Calculated properties

ZrWN2O2 (space group #7); GGA-PBE; mean atomic volume 11.3 Å³ per atom
chalcopyrite ZnSiAs2 (space group I-42d), (110) surface, 5.9 Å film; GGA-PBEsol (remark: doubtful: the gap is so narrow that the bands may be crossed or inverted); calculated band gap 0.08 eV [measured: bulk ZnSiAs2 (I-42d): band gap = 1.7 eV]
PbBrI (space group #156), 2D sheet, thickness of 3 layers; GGA-PBEsol (remark: doubtful); electron affinity χ 3.67 eV
Zr3CN2 (space group #139), (001)-oriented surface, thickness t = 13.8 Å; GGA-PBEsol; mean nearest-neighbor separation 2.252 angstrom; film thickness t from the outermost nuclear positions 11.56 angstrom; shortest interatomic distance 2.171 angstrom
CoCu2 (space group Fm-3m); MEAM (force field); arithmetic mean of the Voigt and Reuss shear moduli 49.21 GPa; E_Hill 127.5 GPa; C11 162.2 GPa; C12 75.10 GPa; C44 53.41 GPa; Hill-averaged Poisson ratio 0.296
Ga3P2N (space group #36); GGA-PBEsol; polycrystalline shear wave velocity 3.662 km s⁻¹; Debye temperature ΘD from the average sound velocity 474.1 K
SnZnS2 (space group #160), 2D sheet, 1-layer slab; LDA; average electron effective mass 0.53 mₑ
beta-Mn-type Mo3Al2C, neutral Mo monovacancy, calculated in a cell of 24 atoms; LDA; DOS near EF (about ±0.4 eV) 0.552 states/eV per atom
hcp copper, Zn substitutional, 2.78% Zn doping, -1.2% biaxial strain in the (0001) plane; GGA-PBE; DOS near EF (about ±0.4 eV) 0.303 states/eV per atom
ordered TaAs0.5P0.5 (space group #44); PET-MAD-S 1.6 (machine-learned potential); formation enthalpy -0.82 eV/atom
HfTeSe, 2D sheet; GGA-PBE (remark: doubtful: differences from other cells or methods may come from unequal k-meshes, smearings or other settings); average in-plane Young's modulus Y2D 50.42 N/m
CaCdS2O8 (space group #38), (010)-oriented surface, thickness t = 3.5 Å; revPBE+D3 (remark: doubtful: it includes the strain energy of another functional's geometry); surface energy per unit area 0.55 J/m^2
HfZrO4 (space group I41/a), neutral Hf vacancy, 24-atom cell, from the pure elements; PET-OMat-S (machine-learned potential); E_f 16.27 eV
HfNbC2 (space group #156), P atom occupying a C lattice site, site fraction 1/18; PET-OMat-S (machine-learned potential); substitution energy E_sub 0.73 eV
GeBiSbTe4, neutral Te monovacancy (next to 3 Bi and 3 Ge) in a sheet, calculated in a cell of 28 atoms; LDA (remark: doubtful); ionisation energy 5.33 eV
ZrTi2C3 (space group #164), neutral C monovacancy (next to 6 Ti), 24-atom cell, chemical potentials of the pure elements; r²SCAN+SOC (remark: doubtful: it includes the strain energy of another functional's geometry); E_f 1.22 eV
MoSTe (space group #8), 2D sheet, thickness of 2 layers; PBE+D3(BJ); mean nearest-neighbor separation 2.502 angstrom; vertical distance between the top and bottom atoms 10.43 angstrom; avg. interlayer spacing 6.703 angstrom
stannic sulfide (space group #122), (110)-oriented surface, thickness t = 12.2 Å; GGA-PBE; electron affinity χ 4.96 eV [measured: SnS2 (P-3m1): electron affinity = 4.16 eV (single crystal, 300 K, slight surface contamination, possible band bending, XPS and IPES)]
TiWAl (space group Fmm2), (001) surface, 20.9 Å film; GGA-PBEsol; DOS near EF (about ±0.2 eV) 1.013 states/eV per atom
SnMoS4 (space group #187), Bi atom occupying a Sn lattice site, site fraction 1/4; PBE+D3(BJ); substitution energy E_sub 1.41 eV
Pb2SO (space group #26); r²SCAN; directional harmonic mean hole mass ⟨1/mh*⟩⁻¹ 0.494 mₑ
hafnium monosilicide, film, in (100) orientation,, thickness ~10 Å, Zr replacing the outermost Hf atoms; r²SCAN; DOS near EF (about ±0.2 eV) 0.505 states/eV per atom
ScZnAlO4 (space group #160); GGA-PBE; calculated Eg^dir 3.420 eV
Sc2Ge2S5 (space group #164), 2D sheet, 1-layer slab; vdW-DF-cx; cleavage energy Ecl 0.36 J/m^2
O1-nickel(IV) oxide, 2D sheet, thickness of 2 layers; r²SCAN; average electron effective mass 0.88 mₑ
ordered Hf0.25Zr0.5Ti0.25N (space group #160); GGA-PBEsol; DOS near EF (about ±0.4 eV) 0.332 states/eV per atom
ordered Ga0.75Al0.25Sb (space group #8); GGA-PBE; cell parameter a 14.57 angstrom; lattice constant b 4.402 angstrom; c-axis lattice parameter 7.610 angstrom; density 4.996 g/cm^3; mean nearest-neighbor separation 2.691 angstrom; ∠(a, c) of the conventional cell 100.1 degrees
calcite-type strontium carbonate, Cd atom occupying a Sr lattice site, site fraction 1/8; HSE06@PBE; calculated width of the largest electronic gap close to EF 5.982 eV; calculated energy of the lowest unoccupied state relative to the highest occupied state 5.982 eV
W4Mo3 (space group #139), (110)-oriented surface, thickness t = 8.9 Å; EAM (force field); surface energy per unit area 2.41 J/m^2
Heusler TiCo2Sn (space group #225); GGA-PBEsol; DOS near EF (about ±0.4 eV) 0.523 states/eV per atom; maximum site-projected spin moment 1.013 Bohr magnetons [measured: ordered moment = 1.03 μB (for Co, Moment per Co)]
InAlAsSb (space group R3m), (11-20) surface, 7.8 Å film; r²SCAN+D4; DOS near EF (about ±0.2 eV) 0.246 states/eV per atom
W2MoSi6 (space group #21), vanadium atom occupying a W lattice site, site fraction 1/8; WC (remark: doubtful: it includes the strain energy of another functional's geometry); substitution energy E_sub -0.90 eV